DFT results

crystal	space group	system	theory	remark	result	measured
BGe5N8	P1	dopants on mutually distant sites	r2SCAN+D3(BJ)-ATM	doubtful: the reference from which the result counts may be unsound	interaction energy of the pair (negative for attraction) -0.255 eV	-
ScIrCoB2	I-4m2	neutral Ir vacancy, 25-atom cell	r2SCAN+rVV10	doubtful: the average over energy may be far from the value at the Fermi level itself, and can even change the other way	density of states within about 0.4 eV of the Fermi level 0.472 states/eV per atom	-
Cs2AgCoI5Cl	Cm	-	SevenNet-l3i5+D3(BJ) (machine-learned potential)	-	bulk modulus 13 GPa	-
(110) N2TaW surface	Cmc2_1	4.1 Å thick	r2SCAN+SOC	doubtful: it includes the strain energy of another functional's geometry	surface energy 2.62 J/m2	-
Ru3CoRh2Al6	Cmmm	-	HSE06	-	density of states within about 0.4 eV of the Fermi level 0.283 states/eV per atom; energy of mixing from RuCoAl2 and RuRhAl2 in the P4/mmm structure 4.986 meV/atom	-
Hf3Se7Te3Zr2	P3m1	-	optB88-vdW	-	density of states within about 0.4 eV of the Fermi level 0.240 states/eV per atom	-
ClLaSe	Pnma	neutral lanthanum vacancy defect (VLa), cell size N_atoms = 24	rSCAN	-	net spin moment of the cell 1 μB; largest spin moment on one atom 0.172 μB	-
(110) FeRuScZr surface	F-43m	4.5 Å thick	r²SCAN	-	work function 3.62 eV	-
Ga2N7Sc5	C2/m	-	r²SCAN	-	formation energy -1.57 eV/atom	-
beta-Sn	I4_1/amd	-	PBEsol	-	volume 26.9 Å³/atom	volume = 27.06 Å³/atom (298 K, diffraction)
(11-20) P2SbSn4 surface	R-3m	10.2 Å thick	r²SCAN	-	mean distance to the nearest neighbour 2.698 Å; distance between the film's outermost nuclei 9.344 Å; shortest distance between two atoms 2.572 Å	-
MoTi4V	Amm2	-	PET-OMat-S (machine-learned potential)	doubtful: the cell is unstable against strain in DFT	bulk modulus 117 GPa	-
O3PbTi	P2_1/m	neutral lead vacancy defect (VPb), 30-atom supercell, elemental reference states	BEEF-vdW	doubtful: it includes the strain energy of another functional's geometry	formation energy 4.30 eV	-
Cu2LuO2ScSe2	P4mm	-	HSE06	-	calculated widest gap near the Fermi level 2.373 eV; calculated gap between filled and empty levels 2.373 eV	-
(11-20) LuNaPo2 surface	R-3m	8.8 Å thick	HSE06	-	surface energy 0.44 J/m2	-
BBaNaO3	C2/m	nitrogen at the oxygen position (NO) (site 1 of 2), 1/24 substitution	TM	-	net spin moment of the cell 1.001 μB; largest spin moment on one atom 0.539 μB	-
(10-11) Pt3Te2 surface	R32	14.1 Å thick	r2SCAN+SOC	doubtful: it includes the strain energy of another functional's geometry	surface energy 0.61 J/m2	-
(010) F6K2Zr surface	C2/c	11.4 Å thick	HSE06	-	mean distance to the nearest neighbour 2.212 Å; distance between the film's outermost nuclei 9.867 Å; shortest distance between two atoms 2.043 Å	-
W2PtPd3	-	(110) film, about 9 Å thick (on the ordered crystal's own axes)	HSE06	-	density of states within about 0.2 eV of the Fermi level 0.398 states/eV per atom	-
H5La2	I4_1/amd	-	PET-OMat-S (machine-learned potential)	-	formation energy -0.64 eV/atom	-
Sc3Ti5N8	R-3m	-	r²SCAN	-	formation energy -2.04 eV/atom	-
P7Pt8Sb5Sr2	P1	-	TASK	-	mean electron effective mass 0.32 m_e	-
(110) MnMoSc2 surface	P4mm	4.3 Å thick	PBEsol	-	work function 3.77 eV	-
S3SeZr2	Pmn2_1	-	PET-MAD-S 1.6+D3(BJ) (machine-learned potential)	-	bulk modulus 35 GPa	-